Simulation summary

| Formula | Symmetry | Method | Result | experiment |
|---|---|---|---|---|
| CsTlCdCl4 | P21/m, #11 | r²SCAN+rVV10 | formation energy -1.60 eV per atom | - |
| La5YGe2N2 | P4mm | DFT (r2SCAN) | formation energy -0.97 eV per atom | - |
| lithium hydroxide | Pmc21, #26 | r²SCAN+rVV10 | formation energy -1.67 eV per atom | LiOH (SnO type, P4/nmm): formation enthalpy -487.6 kJ/mol (298 K) |
| CeCoRuAs2 | Cmme, #67 | DFT (r2SCAN) | density 8.57 g/cm³; energy above competing phases 74 meV/atom; cohesive energy 4.91 eV/atom; states at Fermi level 0.53 per eV per atom | - |
| Rh2CoSb | I4/mmm | DFT (r2SCAN) | largest atomic moment 1.98 μB; magnetisation 0.44 T; size of the spin polarisation at Fermi level 5 %; lead of parallel spins over the best other order 110 meV per magnetic atom | ordered moment 2.24 μB (tetragonal D022 Heusler, single crystal, for Co, 10 K, single-crystal neutron diffraction), saturation moment per atom 0.65 μB (tetragonal D0_22 Heusler, single crystal, 2 K, magnetometry) |
| iron(III) tantalate | C2/m, #12 | r²SCAN+U | density 6.51 g/cm³; energy above competing phases 9 meV/atom | - |
| CsTlSn2Se6 | P1 | HSEsol | computed least direct gap 1.98 eV; density 5.39 g/cm³; energy above competing phases 16 meV/atom | - |
| AcPaO4 | C2/c, #15 | DFT (r2SCAN) | volume 15.3 Å³ per atom | - |
| CsBi2ClF6 | P-3m1, #164 | hybrid DFT (HSE06) | computed least direct gap 5.87 eV | - |
| EuGaSn | P63/mmc, #194 | DFT (r2SCAN) | density 7.07 g/cm³; energy above competing phases -37 meV/atom; cohesive energy 3.43 eV/atom; states at Fermi level 0.23 per eV per atom | - |
| NbReO6 | C2/m, #12 | DFT (r2SCAN) | density 4.79 g/cm³; energy above competing phases 29 meV/atom; cohesive energy 6.03 eV/atom | - |
| Ti2Al | P63/mmc, #194 | DFT (PBEsol) | volume 16.1 Å³ per atom | - |
| ordered Gd4Mg0.5Zn0.5 | P4/mmm, #123 | DFT (PBE) | formation energy -0.08 eV per atom | - |
| SrNi2B2 | C2/c, #15 | DFT (r2SCAN) | magnetic moment 0.00 μB per atom | - |
| Rb4RaAs2 | I212121, #24 | r²SCAN+rVV10 | formation energy -0.59 eV per atom | - |
| SrBiCo2O6 | C2, #5 | DFT (r2SCAN) | volume 14.3 Å³ per atom | - |
| Ti3SnC2 MAX phase | P63/mmc, #194 | DFT (r2SCAN) | density 5.97 g/cm³; energy above competing phases -32 meV/atom; cohesive energy 6.32 eV/atom; states at Fermi level 0.33 per eV per atom | density 5.95 g/cm³ (theoretical density from lattice parameters) |
| Li2MgPb | F-43m, #216 | DFT (r2SCAN) | density 5.03 g/cm³; cohesive energy 2.26 eV/atom; states at Fermi level 0.08 per eV per atom | - |
| Na2CrMn3P3 | C2/c | DFT (r2SCAN) | magnetic moment 0.00 μB per atom | - |
| Si2As2H | Pbam, #55 | DFT (r2SCAN) | computed band gap 1.76 eV | - |
| CsNiO2 | P-1 | r²SCAN+U | volume 21.9 Å³ per atom | - |
| LuBiGeWO8 | I-4, #82 | DFT (r2SCAN) | magnetic moment 0.00 μB per atom | - |
| Li2MgNi2O5 | Cm, #8 | r²SCAN+U | density 4.58 g/cm³; states at Fermi level 0.069 per eV per atom | - |
| Cs2MgH4 | I4/mmm, #139 | DFT (r2SCAN) | computed least direct gap 3.72 eV | - |